TaNb$_{2}$ZrN$_{4}$ (space group R3m, no. 160) by PET-MAD-S 1.6 (machine-learned potential) → elastic constant C44 150.3 GPa, Poisson's ratio (Hill average) 0.317, longitudinal speed of sound in a polycrystal 6.226 km/s, transverse speed of sound in a polycrystal 3.221 km/s, elastic Debye temperature 480.3 K
In2AlGaO6 (space group R3) by MACE-MPA-0 (machine-learned potential) → elastic constant C44 72.90 GPa, Poisson's ratio (Hill average) 0.291, longitudinal speed of sound in a polycrystal 6.582 km/s, transverse speed of sound in a polycrystal 3.571 km/s, elastic Debye temperature 533.4 K
Co$_{5}$Pt$_{3}$SiGe$_{3}$ (space group P3m1, no. 156) by MACE-MPA-0 (machine-learned potential) → elastic constant C44 44.38 GPa, Poisson's ratio (Hill average) 0.419, longitudinal speed of sound in a polycrystal 4.420 km/s, transverse speed of sound in a polycrystal 1.651 km/s, elastic Debye temperature 235.8 K
In2GaAlN4 (space group P3m1) by SevenNet-l3i5 (machine-learned potential) → elastic constant C44 57.04 GPa
Pd by DFT-PBEsol → elastic constant C44 74.83 GPa, Poisson's ratio (Hill average) 0.384, longitudinal speed of sound in a polycrystal 4.749 km/s, transverse speed of sound in a polycrystal 2.058 km/s, elastic Debye temperature 283.7 K [expt.: C44 72 GPa (single crystal), Poisson's ratio 0.39 (polycrystal, 295 K), longitudinal speed of sound 4540 m/s (fcc, 293 K), transverse speed of sound 1.9 km/s (fcc), Debye temperature 274 K (fcc)]
Co3Cu (space group P-3m1) by PET-OMat-S (machine-learned potential) → elastic constant C44 61.57 GPa, Poisson's ratio (Hill average) 0.298, longitudinal speed of sound in a polycrystal 5.439 km/s, transverse speed of sound in a polycrystal 2.920 km/s, elastic Debye temperature 435.8 K
Co2RuSi6 (space group P-3m1) by PET-OMat-S (machine-learned potential) → elastic constant C44 66.34 GPa
Cs$_{2}$AuBiI$_{6}$ (space group P4/mmm, no. 123) by MACE-MPA-0 (machine-learned potential) → elastic constant C44 5.24 GPa, Poisson's ratio (Hill average) 0.297, longitudinal speed of sound in a polycrystal 2.199 km/s, transverse speed of sound in a polycrystal 1.183 km/s, elastic Debye temperature 108.7 K
Ga7P4As3 (space group R3m) by PET-OMat-S (machine-learned potential) → elastic constant C44 38.84 GPa, Poisson's ratio (Hill average) 0.233, Vickers hardness (empirical estimate) 6.589 GPa, longitudinal speed of sound in a polycrystal 5.280 km/s, transverse speed of sound in a polycrystal 3.116 km/s, elastic Debye temperature 366.4 K
In$_{3}$Al$_{4}$P$_{4}$As$_{3}$ (space group R3m, no. 160) by MACE-MPA-0 (machine-learned potential) → elastic constant C44 26.72 GPa, Poisson's ratio (Hill average) 0.315, Vickers hardness (empirical estimate) 4.799 GPa, longitudinal speed of sound in a polycrystal 5.474 km/s, transverse speed of sound in a polycrystal 2.842 km/s, elastic Debye temperature 327.6 K
Y$_{2}$Sc$_{5}$InN$_{8}$ (space group P4/mmm, no. 123) by PET-MAD-S 1.6 (machine-learned potential) → elastic constant C44 137.1 GPa, Poisson's ratio (Hill average) 0.196, longitudinal speed of sound in a polycrystal 8.227 km/s, transverse speed of sound in a polycrystal 5.059 km/s, elastic Debye temperature 718.2 K
Ti$_{3}$Mo$_{3}$Al$_{2}$C$_{4}$ (space group P3m1, no. 156) by SevenNet-l3i5 (machine-learned potential) → elastic constant C44 76.88 GPa, Poisson's ratio (Hill average) 0.316, longitudinal speed of sound in a polycrystal 7.094 km/s, transverse speed of sound in a polycrystal 3.679 km/s, elastic Debye temperature 527.1 K
TiSi$_{4}$C$_{5}$ (space group R3m, no. 160) by PET-OMat-S (machine-learned potential) → elastic constant C44 77.58 GPa, Poisson's ratio (Hill average) 0.241, longitudinal speed of sound in a polycrystal 10.32 km/s, transverse speed of sound in a polycrystal 6.031 km/s, elastic Debye temperature 894.1 K
InP (space group P6$_{3}$mc, no. 186), in the unit cell of InAs by AM05 → elastic constant C44 24.81 GPa, Poisson's ratio (Hill average) 0.175, longitudinal speed of sound in a polycrystal 4.221 km/s, transverse speed of sound in a polycrystal 2.648 km/s, elastic Debye temperature 283.0 K [expt.: unstrained InP (F-43m): Poisson's ratio 0.36, longitudinal speed of sound 5.13 km/s; unstrained InP (zincblende, F-43m): transverse speed of sound 3.103 km/s (300 K, one of two shear modes), Debye temperature 424 K (200 K, calorimetric)]
Sc2AlGaO6 (space group R3) by MACE-MPA-0 (machine-learned potential) → elastic constant C44 77.98 GPa, Poisson's ratio (Hill average) 0.296, longitudinal speed of sound in a polycrystal 8.228 km/s, transverse speed of sound in a polycrystal 4.428 km/s, elastic Debye temperature 668.9 K
Ga$_{5}$BAs$_{6}$ (space group P3m1, no. 156) by GFN1-xTB (tight binding) → elastic constant C44 28.15 GPa, Poisson's ratio (Hill average) 0.309, Vickers hardness (empirical estimate) 4.333 GPa, longitudinal speed of sound in a polycrystal 4.532 km/s, transverse speed of sound in a polycrystal 2.383 km/s, elastic Debye temperature 282.5 K